Calculated properties

crystal; space group; system; experiment; method; remark; valence band maximum below the vacuum level [eV]
GaAl2N3; -; (010) film, about 14 Å thick ({110} on the underlying cubic axes), with Sc for the outermost Al; -; DFT-r2SCAN; -; 4.45
cadmium tin zinc telluride (CdSnZn₂Te₄); I4̄, #82; (100) facet, 16.3 Å film; -; DFT-r2SCAN; -; 5.26
BaCuSeF(100) surface; P4/nmm, #129; 4.2 Å film; BaCuSeF (P4/nmm): ionisation energy = 5.17 eV (film, XPS/UPS); HISS+SOC; -; 4.64
BaCu₂Sb₂Se₆(010) surface; P1̄, #2; 13.6 Å film; -; DFT-r2SCAN; -; 5.40
lithium uranium nitride (LiUN₂); I4₁/amd, #141; (001) facet, 8.3 Å film; -; DFT-r2SCAN; -; 2.16
Hf₃TiS₂Se₆; C2/m, #12; freestanding sheet, 1 layer; -; rVV10; -; 5.64
PdTl₂Br₂Cl₄(100) surface; I4/mmm, #139; 10.4 Å film; -; DFT-PBEsol; -; 6.82
yttrium copper antimonide (YCuSb₂); P4/nmm, #129; (100) facet, 4.3 Å film; -; DFT-HSE06; -; 4.78
rhodium tantalum oxide (RhTaO₄); P2/c, #13; (001) facet, 7.7 Å film; -; DFT-HSE06; -; 6.77
strontium gold phosphide (SrAuP); P6̄m2, #187; (112̄0) facet, 8.5 Å film; -; vdW-DF2; -; 3.20
Ge2Bi2Se5; P-3m1; sheet, 1 layer; -; rev-vdW-DF2; -; 5.71
germanium(II) sulfide; P6₃mc, #186; freestanding sheet, 3 layers; GeS (orthorhombic (GeS-type, Pnma)): ionisation energy = 5.7 eV (photoemission); HISS; doubtful; 6.96
ordered LiTe₀.₅S₁.₅(001) surface; P2₁/c, #14; 7.7 Å film; -; DFT-HSE06; -; 6.07
sodium lithium zinc oxide (NaLiZnO₂); C2/m, #12; (100) facet, 21.1 Å film; -; HISS; -; 5.58
magnesium hafnium oxide (MgHf₂O₅); Cmcm, #63; (001) facet, 10.4 Å film; -; DFT-PBEsol; -; 5.42
ordered AlAs₀.₂₅Sb₀.₇₅(112̄0) surface; P3m1, #156; 6.4 Å film; -; DFT-r2SCAN; -; 5.33
vanadium gallium oxide (VGaO₃); P6₃/mmc, #194; (101̄0) facet, 10.9 Å film; -; DFT-r2SCAN; -; 4.75
ordered In₀.₈Ga₀.₂P(100) surface; I4̄m2, #119; 8.2 Å film; -; DFT-HSE06; -; 5.65
InGaSSe; P3m1, #156; freestanding sheet, 4 layers; -; r²SCAN+D3(BJ)-ATM; doubtful; 5.73
KTaO3; C2/c; (110) surface, 7.8 Å film; -; HLE17; -; 6.53
SnPt₂S₂Se₄; C2/m, #12; freestanding sheet, 2 layers; -; r²SCAN+D3(BJ); -; 5.91
PbSnS3; Pnma; (010) surface, 3.9 Å film; -; DFT-HSE06; -; 6.65
CsHSe(100) surface; P2₁/m, #11; 9.5 Å film; -; DFT-HSE06; -; 4.75
CuGa₂AsTe₂; -; (100) thin film, about 10 Å thick (on the ordered crystal's own axes), with Bi for the outermost As; -; DFT-r2SCAN; -; 3.97
cesium thallium fluoride (CsTlF₂); C2/m, #12; (001) facet, 10.8 Å film; -; DFT-PBEsol; -; 5.31
potassium copper telluride (KCuTe); -; (112̄0) thin film, about 11 Å thick (on the ordered crystal's own axes), with Cs for the outermost K; -; HISS; -; 4.11
rubidium silver niobium sulfide (Rb₂AgNbS₄); -; (010) thin film, about 14 Å thick, with O for the outermost S; -; DFT-r2SCAN; -; 4.47
Sr₂MnO₃F(100) surface; P4/nmm, #129; 7.6 Å film; -; DFT-PBEsol; not the ground state; 3.47
ordered In₀.₂Ga₀.₈As(100) surface; I4̄m2, #119; 8.1 Å film; -; r²SCAN+rVV10; -; 5.11
tin zirconium oxide (SnZrO₃); R3̄, #148; freestanding sheet, 3 layers; -; r²SCAN+rVV10; -; 5.15
Bi₃Sb₃S₂Te₇; P1, #1; freestanding sheet, 2 layers; -; mTASK; doubtful; 4.68
CsHgFCl2; P21/m; (010) surface, 6.7 Å film; -; MS-B86bl; doubtful: the cells may differ in a second way, such as a distortion that only some of them made, so their differences needn't come from the stated change; 6.04